## ordered ZrS₁.₇₅Se₀.₂₅ (R3m, rhombohedral)
r2SCAN results
volume: 24.2 Å³/atom

## Li (Fm3̄m, cubic), +2% biaxial strain in the (111) plane
PBEsol results
volume: 20.8 Å³/atom
experimental value: unstrained Li (Fm-3m): volume 21.35 Å³/atom (diffraction)